First-principles data

MACE-MPA-0 (machine-learned potential) run on AgInSe2 [P4/nmm] finished: volume = 23.6 A^3/atom; vs experimental value: AgInSe2 (I-42d): volume 27.00 Å³/atom (diffraction)
PBE+D3(BJ) run on Ti5AlI2 [I4/mmm] finished: volume = 21.1 A^3/atom